According to LDA (VWN), AuW3 (Pm-3n) has a density of states within about 0.2 eV of the Fermi energy of 0.702 states/eV per atom.
According to LAK, AlCo2Ti (P4/mmm) has a theoretical electronic band gap of 0.00 eV.
At the HISS level, Cu3In8Ir (Pm-3m) (at 3 gigapascals) shows a volume per atom of 20.3 A^3/atom.
At the DFT-r2SCAN level, layered CrLiO2 (-0.8% uniaxial strain parallel to [0001]) (remark: not the ground state) shows an effective mass of electrons of 1.17 m0.
According to DFT-PBEsol, Au4In3Mn (I4/mmm) has a magnetization M of 0.50 Bohr magnetons per atom.
At the DFT-r2SCAN level, AuBi2Pt (P-3m1) shows a volume per atom of 24.5 A^3/atom.
At the DFT-r2SCAN level, ordered HgS0.5Se0.25Te0.25 (P-4m2) shows a formation enthalpy of -0.18 eV atom⁻¹.
At the DFT-HSE06 level, KNaSe (P4/nmm) (remark: doubtful) shows a harmonic mean of the directional hole effective masses of 1.357 m0.
According to DFT-r2SCAN, Pb7SSe5Te (R3m) (ε = +3% along [0001], all other strain components zero) has a theoretical electronic band gap of 0.62 eV.
At the DFT (LDA) level, Sb2As2Te3 (Pm) (at 3 GPa) shows a theoretical electronic band gap of 0.00 eV.
At the PET-MAD-S 1.6 (machine-learned potential) level, ordered Zn0.5Hg0.5S0.25Se0.75 (P3m1) (biaxial ε∥ = +1.6%, (0001) plane) shows a strain energy Es of 3.781 meV/atom and a mean in-plane stress σ∥ (positive = tensile) of 1.479 GPa.
Experiment gives unstrained Bi2O3 (phase not stated) a band gap of 2.8 eV (300 K, direct). At the HSE12 level, ε-Bi2O3 (-3.6% (001) biaxial strain, out-of-plane dimension fixed) shows a theoretical electronic band gap of 3.26 eV.
At the HSEsol level, O6Pb2RuTa (P4/mmm) (at 5 gigapascals) shows a largest local magnetic moment (spin contribution) of 0.767 μ_B.
As measured, CaH2 (Pnma) has a volume of 11.98 Å³/atom (diffraction). According to DFT-HSE06, CaH2 (P4/nmm) has a volume per atom of 12.2 A^3/atom.
At the HSE06+D3 level, C8H10N14O4 (P-1) shows a d_max from H to its first coordination shell of 1.084 Å.
According to DFT-r2SCAN, O2SeSm2 (P-3m1) (remark: doubtful: it includes the strain energy of another functional's geometry) has a formation enthalpy of -3.11 eV atom⁻¹.
According to DFT-r2SCAN, Fe2Si2U (I4/mmm) has a density of states within about 0.2 eV of the Fermi energy of 0.698 states/eV per atom, a spin polarization near the Fermi level of 35.07 % and a largest local magnetic moment (spin contribution) of 2.102 μ_B.
According to DFT (LDA), AlPt (R-3m) has a density of states within about 0.2 eV of the Fermi energy of 0.265 states/eV per atom and an avg. Fermi velocity vF of 9.846 10⁵ m/s.
At the DFT-PBEsol level, InNNd2O3 (I4mm) shows a magnetization M of 0.86 Bohr magnetons per atom.
According to DFT-PBEsol, Fe4Pt3Ni (C2/m) has a theoretical electronic band gap of 0.00 eV.
According to vdW-DF-C09, ordered Mg0.5Cd0.5Cl (R-3m) has a volume per atom of 25.0 A^3/atom.
According to MACE-MPA-0 (machine-learned potential), Cs4O4Rh (C2/m) has a formation enthalpy of -1.19 eV atom⁻¹.
At the r2SCAN+D3(BJ) level, Bi4Te4SeS (P2/m) (-1.5% uniaxial strain along [010]) shows a theoretical electronic band gap of 0.61 eV.
At the rev-vdW-DF2 level, AgCrP2S6 (P2/c) (remark: not the ground state) shows an effective mass of electrons of 1.49 m0.